ordered Hf0.5Ti0.5N in P-6m2 by PET-OMAD-S (machine-learned potential) => Hill shear modulus 149.0 GPa, Young's modulus E in the Hill approximation 371.2 GPa, stiffness matrix element C11 466.8 GPa, stiffness matrix element C12 153.8 GPa, stiffness matrix element C13 106.2 GPa, stiffness matrix element C33 520.1 GPa
chromous bromide in C2/m, at 3 GPa by rVV10 (remark: not the ground state) => Hill shear modulus 14.96 GPa, Young's modulus E in the Hill approximation 39.89 GPa, maximum local spin moment 3.464 μ_B, Poisson's ratio from the Hill-averaged bulk and shear moduli 0.333
La2ScYO6 in P21/c by MACE-MPA-0 (machine-learned potential) => Hill shear modulus 66.51 GPa, Young's modulus E in the Hill approximation 173.2 GPa
magnesium dibromide in R-3m, on the lattice of MgCl2 by revPBE+D3 => Hill shear modulus 28.55 GPa, Young's modulus E in the Hill approximation 74.33 GPa, stiffness matrix element C11 109.7 GPa, stiffness matrix element C12 44.10 GPa, stiffness matrix element C13 39.59 GPa
Rb3As5O9 in P31m by MACE-MPA-0 (machine-learned potential) => Hill shear modulus 4.22 GPa, Young's modulus E in the Hill approximation 11.50 GPa, stiffness matrix element C11 22.85 GPa, stiffness matrix element C12 16.45 GPa, stiffness matrix element C13 6.31 GPa, stiffness matrix element C33 23.33 GPa
BaI2 in P-62m by DFT-PBEsol => Hill shear modulus 10.52 GPa, Young's modulus E in the Hill approximation 27.77 GPa, stiffness matrix element C11 40.12 GPa, stiffness matrix element C12 22.41 GPa, stiffness matrix element C13 19.08 GPa
scandium orthoaluminate in R32, R32 order with 88% unlike pairs by rigid-ion Morse (force field) => Hill shear modulus 103.9 GPa, Young's modulus E in the Hill approximation 272.0 GPa, stiffness matrix element C11 402.1 GPa, stiffness matrix element C12 182.1 GPa, stiffness matrix element C13 150.2 GPa, stiffness matrix element C33 372.6 GPa; vs experimental value: ScAlO3 (perovskite, Pnma): shear modulus = 140 GPa (isotropic aggregate value)
GeTi2O6 in C2 by MACE-MPA-0+D3(BJ) (machine-learned potential) => Hill shear modulus 16.33 GPa, Young's modulus E in the Hill approximation 35.29 GPa
Ti3Mo3Al2C4 in P3m1 by SevenNet-l3i5 (machine-learned potential) => Hill shear modulus 79.41 GPa, Young's modulus E in the Hill approximation 209.0 GPa, stiffness matrix element C11 297.0 GPa, stiffness matrix element C12 126.2 GPa, stiffness matrix element C13 141.8 GPa, stiffness matrix element C33 291.8 GPa
ScGa2N3 in Cm by PET-MAD-S 1.6 (machine-learned potential) => Hill shear modulus 72.44 GPa, Young's modulus E in the Hill approximation 189.7 GPa, Poisson's ratio from the Hill-averaged bulk and shear moduli 0.309, polycrystalline longitudinal sound velocity 7.194 km s⁻¹, aggregate shear-wave velocity V_S 3.780 km s⁻¹, Debye temperature (elastic) 544.3 K
RuCoH3 in Cmcm by MACE-MPA-0 (machine-learned potential) => Hill shear modulus 39.48 GPa, Young's modulus E in the Hill approximation 109.9 GPa, Poisson's ratio from the Hill-averaged bulk and shear moduli 0.392, polycrystalline longitudinal sound velocity 5.296 km s⁻¹, aggregate shear-wave velocity V_S 2.232 km s⁻¹, Debye temperature (elastic) 396.0 K
Cd2ZnSeTe2 in P3m1 by DFT-r2SCAN => Hill shear modulus 17.68 GPa, Young's modulus E in the Hill approximation 47.11 GPa, stiffness matrix element C11 74.21 GPa, stiffness matrix element C12 34.04 GPa, stiffness matrix element C13 30.78 GPa
In6N5P in P3m1 by PET-OMAD-S (machine-learned potential) => Hill shear modulus 40.72 GPa, Young's modulus E in the Hill approximation 109.0 GPa, stiffness matrix element C11 166.9 GPa, stiffness matrix element C12 91.44 GPa, stiffness matrix element C13 75.49 GPa, stiffness matrix element C33 196.6 GPa
BiGaS3 in P2_1/m by PET-OMat-S (machine-learned potential) => Hill shear modulus 8.92 GPa, Young's modulus E in the Hill approximation 23.05 GPa, Poisson's ratio from the Hill-averaged bulk and shear moduli 0.292, polycrystalline longitudinal sound velocity 2.586 km s⁻¹, aggregate shear-wave velocity V_S 1.402 km s⁻¹, Debye temperature (elastic) 154.4 K
wurtzite InSb in P63mc by PET-OMAD-S (machine-learned potential) => Hill shear modulus 19.20 GPa, Young's modulus E in the Hill approximation 50.46 GPa, stiffness matrix element C11 70.97 GPa, stiffness matrix element C12 34.06 GPa, stiffness matrix element C13 28.76 GPa, stiffness matrix element C33 82.62 GPa; vs experimental value: InSb (F-43m): shear modulus = 22.1 GPa (isotropic average of measured elastic constants); InSb (zincblende, F-43m): Young's modulus = 61.9 GPa (isotropic polycrystal average)
rock-salt PbTe in Fm-3m by DFT-PBE => Hill shear modulus 24.25 GPa, Young's modulus E in the Hill approximation 60.16 GPa, stiffness matrix element C11 104.9 GPa, stiffness matrix element C12 5.52 GPa, stiffness matrix element C44 14.33 GPa; vs experimental value: shear modulus = 22 GPa (cubic, polycrystal, 293 K), Young's modulus = 58 GPa, C11 = 107.2 GPa (single crystal, 298 K, adiabatic), C12 = 7.7 GPa (altaite, 298 K), C44 = 13.43 GPa (rock salt, 300 K)